First-principles data

Calculations on WC-type OsB with r2SCAN yield a K$_0$ of 374 GPa. Experimentally, it has a bulk modulus of 431 GPa (powder).
With r2SCAN, we obtain for KNaLaNbO5 in P4/nmm a K$_0$ of 79 GPa.
With r2SCAN, we obtain for Cd$_4$GeS$_6$ in No. 9 a K$_0$ of 40 GPa.
Calculations on In$_3$AlO$_6$ in No. 148 with r2SCAN yield a K$_0$ of 181 GPa.
Calculations on Al2Se in P-3m1 with r²SCAN+rVV10 yield a K$_0$ of 64 GPa.
With r2SCAN, we obtain for Ba2GaSn3 in P3m1 a K$_0$ of 38 GPa.
With r²SCAN+rVV10, we obtain for Ba2GeP2 in P21/c a K$_0$ of 42 GPa.
With r²SCAN+rVV10, we obtain for Rb$_3$Tl$_7$Bi$_4$ in No. 12 a K$_0$ of 26 GPa.
Calculations on Ni$_5$SnAs$_2$ in No. 71 with r2SCAN yield a K$_0$ of 162 GPa.
Calculations on Na$_3$Cu$_3$P$_2$ in No. 166 with r2SCAN yield a K$_0$ of 43 GPa.
With r2SCAN, we obtain for CaAuIn in No. 62 a K$_0$ of 65 GPa.
Calculations on ZnZrN2 in Pna21 with r2SCAN yield a K$_0$ of 143 GPa.
Calculations on NbS$_2$Cl$_2$ in No. 12 with r²SCAN+rVV10 yield a K$_0$ of 31 GPa.
Calculations on La3As2Cl in Immm with r2SCAN yield a K$_0$ of 61 GPa.
With r²SCAN+U, we obtain for NaMnAsO$_4$ in No. 62 a K$_0$ of 84 GPa.
With r²SCAN+rVV10, we obtain for CaIn$_2$Bi in No. 123 a K$_0$ of 42 GPa.
With r²SCAN+rVV10, we obtain for Zn$_3$InAlSe$_6$ in No. 146 a K$_0$ of 47 GPa.
Calculations on NaScSnO$_4$ in No. 26 with r²SCAN+rVV10 yield a K$_0$ of 131 GPa.
Calculations on Sr$_2$V$_3$O$_9$ in No. 9 with r²SCAN+U yield a K$_0$ of 90 GPa.
With r2SCAN, we obtain for Ti$_2$VO$_4$ in No. 74 a K$_0$ of 191 GPa.
Calculations on ZrOS in No. 198 with r²SCAN+rVV10 yield a K$_0$ of 147 GPa.
Calculations on InTe$_3$ in No. 63 with r²SCAN+rVV10 yield a K$_0$ of 39 GPa.
Calculations on TiV3 in Fm-3m with r2SCAN yield a K$_0$ of 100 GPa.
With r2SCAN, we obtain for BaPdGa in No. 198 a K$_0$ of 49 GPa.